First-principles data

At the SevenNet-0 (machine-learned potential) level, La2AgAs2S (space group C2/m) shows a shear modulus (Hill average) of 19.68 GPa, a Young's modulus (Hill average) of 53.00 GPa, a highest zone-centre vibration of the computed cell of 251.4 cm⁻¹, a Poisson's ratio (Hill average) of 0.347, a longitudinal speed of sound in a polycrystal of 3.715 km/s and a transverse speed of sound in a polycrystal of 1.799 km/s.
According to SevenNet-0 (machine-learned potential), Si2AsNO (space group P21) has a shear modulus (Hill average) of 26.82 GPa, a Young's modulus (Hill average) of 67.86 GPa, a highest zone-centre vibration of the computed cell of 742.4 cm⁻¹, a Poisson's ratio (Hill average) of 0.265, a longitudinal speed of sound in a polycrystal of 4.969 km/s and a transverse speed of sound in a polycrystal of 2.809 km/s.
According to PET-OMat-S (machine-learned potential), Ag4Cu5 (space group C2/m) has a shear modulus (Hill average) of 26.68 GPa, a Young's modulus (Hill average) of 74.05 GPa, a Poisson's ratio (Hill average) of 0.388, a longitudinal speed of sound in a polycrystal of 3.906 km/s, a transverse speed of sound in a polycrystal of 1.673 km/s and an elastic Debye temperature of 230.8 K.
According to EAM (force field), Fe2CoPt3 (space group Cmmm) has a shear modulus (Hill average) of 59.67 GPa, a Young's modulus (Hill average) of 164.2 GPa, a Poisson's ratio (Hill average) of 0.376, a longitudinal speed of sound in a polycrystal of 4.287 km/s, a transverse speed of sound in a polycrystal of 1.914 km/s and an elastic Debye temperature of 274.5 K.
According to GGA-PBEsol, ScTaCo2Bi2 (space group Pmn21) has a shear modulus (Hill average) of 68.93 GPa, a Young's modulus (Hill average) of 176.0 GPa, a Poisson's ratio (Hill average) of 0.277, a longitudinal speed of sound in a polycrystal of 4.435 km/s and a transverse speed of sound in a polycrystal of 2.465 km/s.
According to PET-OMat-S (machine-learned potential), Ca2RhAl3 (space group P6_3/mmc) has a shear modulus (Hill average) of 42.29 GPa, a Young's modulus (Hill average) of 104.9 GPa, an elastic constant C11 of 111.8 GPa, an elastic constant C12 of 34.92 GPa, an elastic constant C13 of 45.33 GPa and an elastic constant C33 of 135.6 GPa.
At the PET-MAD-S 1.6 (machine-learned potential) level, KRbPt2F12 (space group R-3m) shows a shear modulus (Hill average) of 9.32 GPa, a Young's modulus (Hill average) of 24.50 GPa, an elastic constant C11 of 40.59 GPa, an elastic constant C12 of 18.34 GPa, an elastic constant C13 of 8.08 GPa and an elastic constant C33 of 47.37 GPa.
At the PET-MAD-S 1.6 (machine-learned potential) level, Ta12SnAu3 (space group Fm-3) shows a shear modulus (Hill average) of 59.71 GPa, a Young's modulus (Hill average) of 160.3 GPa, a highest zone-centre vibration of the computed cell of 230.7 cm⁻¹, an energy of mixing from Ta3Sn and Ta3Au in the Pm-3n structure of 12.06 meV/atom, a Poisson's ratio (Hill average) of 0.343 and a longitudinal speed of sound in a polycrystal of 3.853 km/s.
At the r²SCAN level, NbCo2Ni (space group R-3m) (remark: doubtful) shows a shear modulus (Hill average) of 113.5 GPa, a Young's modulus (Hill average) of 291.9 GPa, an elastic constant C11 of 397.5 GPa, an elastic constant C12 of 169.3 GPa, an elastic constant C13 of 132.5 GPa and an elastic constant C33 of 383.6 GPa.
According to PET-OMat-S (machine-learned potential), Y2RhNiAl (space group Imm2) has a shear modulus (Hill average) of 32.75 GPa, a Young's modulus (Hill average) of 88.23 GPa, a Poisson's ratio (Hill average) of 0.347, a longitudinal speed of sound in a polycrystal of 4.747 km/s, a transverse speed of sound in a polycrystal of 2.296 km/s and an elastic Debye temperature of 285.0 K.
According to PET-MAD-S 1.6 (machine-learned potential), Fr2Pd3Te4 (space group Fmmm) has a shear modulus (Hill average) of 7.60 GPa, a Young's modulus (Hill average) of 19.89 GPa, a Poisson's ratio (Hill average) of 0.308, a longitudinal speed of sound in a polycrystal of 2.041 km/s, a transverse speed of sound in a polycrystal of 1.076 km/s and an elastic Debye temperature of 108.6 K.
At the PET-OMat-S (machine-learned potential) level, Zr6MnSi2 (space group P-62m) shows a shear modulus (Hill average) of 49.60 GPa, a Young's modulus (Hill average) of 129.7 GPa, an elastic constant C11 of 177.9 GPa, an elastic constant C12 of 72.45 GPa, an elastic constant C13 of 91.72 GPa and an elastic constant C33 of 145.1 GPa.
At the PET-OMat-S (machine-learned potential) level, IrNiPd4 (space group Amm2) shows a shear modulus (Hill average) of 48.83 GPa, a Young's modulus (Hill average) of 134.9 GPa, a highest zone-centre vibration of the computed cell of 224.4 cm⁻¹, an energy of mixing from IrNi5 and IrPd5 in the Amm2 structure of 29.51 meV/atom, a Poisson's ratio (Hill average) of 0.381 and a longitudinal speed of sound in a polycrystal of 4.444 km/s.
At the EAM (force field) level, Ti3MoNi2 (space group P4/mmm) (remark: doubtful: it relaxed to a cell whose proportions differ from the given one's by over 8%) shows a shear modulus (Hill average) of 55.74 GPa, a Young's modulus (Hill average) of 147.1 GPa, an elastic constant C11 of 181.0 GPa, an elastic constant C12 of 115.7 GPa, an elastic constant C13 of 117.5 GPa and an elastic constant C33 of 160.9 GPa.
At the MACE-MPA-0 (machine-learned potential) level, Pt4Cu5 (space group I4/mmm) shows a shear modulus (Hill average) of 52.96 GPa, a Young's modulus (Hill average) of 144.3 GPa, an elastic constant C11 of 263.4 GPa, an elastic constant C12 of 119.0 GPa, an elastic constant C13 of 153.0 GPa and an elastic constant C33 of 201.0 GPa.
According to r²SCAN, Cs2MgI4 (space group I4/mmm) has a shear modulus (Hill average) of 5.44 GPa, a Young's modulus (Hill average) of 14.34 GPa, an elastic constant C11 of 24.46 GPa, an elastic constant C12 of 6.26 GPa, an elastic constant C13 of 7.88 GPa and an elastic constant C33 of 25.65 GPa.
At the GGA-PBEsol level, K2SnSeTe (space group P21/m) shows a shear modulus (Hill average) of 7.04 GPa, a Young's modulus (Hill average) of 18.29 GPa and a Poisson's ratio (Hill average) of 0.298.
At the PET-OMAD-S (machine-learned potential) level, CuZnAs (space group F-43m) shows a shear modulus (Hill average) of 13.85 GPa, a Young's modulus (Hill average) of 39.63 GPa, an elastic constant C11 of 104.6 GPa, an elastic constant C12 of 90.33 GPa, an elastic constant C44 of 21.58 GPa and a Poisson's ratio (Hill average) of 0.430.
According to SevenNet-l3i5 (machine-learned potential), Cd2SeTe (space group I-42d) has a shear modulus (Hill average) of 12.45 GPa, a Young's modulus (Hill average) of 33.58 GPa, an elastic constant C11 of 46.53 GPa, an elastic constant C12 of 32.20 GPa, an elastic constant C13 of 32.37 GPa and an elastic constant C33 of 47.04 GPa.
At the r²SCAN level, K2MnF5 (space group P4/mmm) (remark: not the ground state) shows a shear modulus (Hill average) of 11.19 GPa, a Young's modulus (Hill average) of 29.45 GPa, an elastic constant C11 of 45.17 GPa, an elastic constant C12 of 6.46 GPa, an elastic constant C13 of 12.64 GPa and an elastic constant C44 of 6.51 GPa.
According to GAM, rutile MgF2 (space group P42/mnm) has a shear modulus (Hill average) of 50.72 GPa, a Young's modulus (Hill average) of 128.9 GPa, an elastic constant C11 of 130.9 GPa, an elastic constant C12 of 82.09 GPa, an elastic constant C13 of 57.86 GPa and an elastic constant C33 of 190.2 GPa. When it is measured, the shear modulus is 54.7 GPa (298 K, ultrasonic pulse superposition), the Young's modulus is 138 GPa (298 K), the C11 is 140.8 GPa (single crystal, 300 K), the C12 is 87 GPa (tetragonal, single crystal, 298 K), the C13 is 62 GPa (single crystal) and the C33 is 204.9 GPa (single crystal, 300 K).
At the MACE-MPA-0 (machine-learned potential) level, Ti3Cu4Ge2 (space group P-62m) shows a shear modulus (Hill average) of 61.37 GPa, a Young's modulus (Hill average) of 160.3 GPa, an elastic constant C11 of 210.3 GPa, an elastic constant C12 of 88.07 GPa, an elastic constant C13 of 113.5 GPa and an elastic constant C33 of 189.2 GPa.
At the N12 level, AgIn3Sb2Te2 (space group P-4m2) shows a shear modulus (Hill average) of 17.71 GPa, a Young's modulus (Hill average) of 46.25 GPa, an elastic constant C11 of 68.21 GPa, an elastic constant C12 of 19.62 GPa and an elastic constant C13 of 31.81 GPa.
According to PET-OMat-S (machine-learned potential), Mg3Y3PtPd2 (space group P-62m) has a shear modulus (Hill average) of 22.90 GPa, a Young's modulus (Hill average) of 62.19 GPa, an elastic constant C11 of 98.17 GPa, an elastic constant C12 of 58.35 GPa, an elastic constant C13 of 62.82 GPa and an elastic constant C33 of 92.82 GPa.